Benchmark for RbHoO2 (R-3m)

### Volume
| source | value | notes |
|---|---|---|
| r²SCAN | 16.81 Å³/atom | calculated |
| GGA-PBE | 17.27 Å³/atom | calculated |
| expt. | 16.76 Å³/atom | diffraction |